DFT results

## orthorhombic Ge3Si2C (Imm2), +3% uniaxial strain along [001]
SevenNet-0 (machine-learned potential) results
remark: doubtful: it relaxed to a cell whose proportions differ from the given one's by over 8%
energy relative to the unstrained cell: 2.986 meV/atom
uniaxial stress, positive in tension: 1.808 GPa

## rhombohedral TiTa2Nb2N5 (R3m), at 4 GPa
DFT (PBE) results
lattice constant a: 3.084 Å
lattice constant c: 38.01 Å
density: 10.59 g/cm³
mean distance to the nearest neighbour: 2.170 Å
shortest distance from N to its first shell of neighbours: 2.118 Å
longest distance from N to its first shell of neighbours: 2.218 Å

## tetragonal Ni2GeSi2 (I4/mmm)
MACE-MPA-0 (machine-learned potential) results
remark: doubtful: it relaxed to a cell whose proportions differ from the given one's by over 8%
lowest optical phonon at the zone centre (negative if imaginary): -71.50 cm⁻¹

## alpha-GeTe (R3m)
HSE03 results
calculated band gap: 0.6 eV
lab value: band gap = 0.6 eV (distorted rock salt)

## BeAu4O6 (R-3m), on the lattice of BeCu4O6
rSCAN results
remark: doubtful
density of states within about 0.4 eV of the Fermi level: 0.363 states/eV per atom

## PbSiSb2 (P3m1), on the lattice of PbSiBi2
DFT (PBEsol) results
mean distance to the nearest neighbour: 2.778 Å
mean distance from the Sb site to its 8 nearest neighbours: 3.299 Å

## rocksalt NaBr, -1.2% biaxial strain in the (001) plane
PET-OMat-S+D3(BJ) (machine-learned potential) results
remark: without LO-TO splitting
highest zone-center phonon frequency: 162 cm-1
lab value: NaBr (Fm-3m): highest zone-centre phonon = 135 cm⁻¹ (film, far-infrared transmission)

## rhombohedral Li2VNbO6 (R3), on the lattice of Li2TaNbO6
DFT (PBEsol) results
remark: doubtful
mean electron effective mass: 1.96 m_e